Computed values

K2CdSnS4 [I-4, no. 82] by HISS+SOC → theoretical direct band gap 3.373 eV
scheelite-type HfSiO4 [I41/a], +2.4% biaxial strain in the (110) plane, other dimensions held by HSE06 → theoretical direct band gap 6.699 eV
ordered Sc0.8In0.2N [I4/m, no. 87] by HISS+SOC → theoretical direct band gap 3.038 eV, directional harmonic mean hole mass ⟨1/mh*⟩⁻¹ 0.464 mₑ
GaPSiS [P3m1, no. 156] by PBEsol+D3(BJ) → theoretical direct band gap 1.480 eV
Y2Tl2SSe3 [P3m1, no. 156] by HSE06 → theoretical direct band gap 2.978 eV
Sc2GaAlN4 [P2/m, no. 10], +2% [100] uniaxial strain by HSE06 → theoretical direct band gap 2.349 eV
Lu2Si2O7 [Fd-3m, no. 227] by LDA → theoretical direct band gap 5.187 eV; vs observed: Lu2Si2O7 (C2/m): optical gap = 7.15 eV (10 K, exciton peak in synchrotron VUV luminescence excitation)
YAlOSe2 [P4/nmm] by AM05 → theoretical direct band gap 1.232 eV
Cs2CaCdBi2 [P-4m2, no. 115] by AM05 → theoretical direct band gap 0.331 eV
La2Se3 [C2/m] by HSE06 → theoretical direct band gap 2.577 eV; vs observed: La2Se3 (I-43d): band gap = 2.3 eV
SrSb2HfO6 [R3, no. 146] by SCAN → theoretical direct band gap 3.875 eV
ordered ZnS0.75Te0.25 [R3m, no. 160], -4.5% [0001] uniaxial strain by HSE06 → theoretical direct band gap 1.431 eV, strain-induced change in total energy 15.24 meV atom⁻¹, uniaxial stress (tension positive) -4.823 GPa